Computed values

* Cs2ZnGe3Te8 (space group #19): vdW-DF3-opt2 volume per atom 35.5 Å³/atom; vs experimental value: volume = 35.86 Å³/atom (293 K, diffraction)